DFT-r2SCAN gives Mg2ZrTaN4 [P2/m] a volume per atom of 10.9 Å³/atom.
In the lab, As (R-3m) shows a volume of 21.52 Å³/atom (299 K, diffraction). optPBE-vdW gives arsenic [P-3m1] a volume per atom of 26.8 Å³/atom.